DFT results

We ran rev-vdW-DF2 on La2Ti2O7 (space group Cmc21) (-2.25% biaxial strain in the (001) plane) and found that its cell volume per atom is 12.6 Å³/atom. In experiments on unstrained La2Ti2O7 (P21), the volume is 12.65 Å³/atom (diffraction). When hexagonal Sc6TiTe2 (space group P-62m) is calculated with HSE06 (remark: doubtful: the step to a band edge, which was taken from another method's bands, may not hold here), the calculated bandgap energy is 0.00 eV.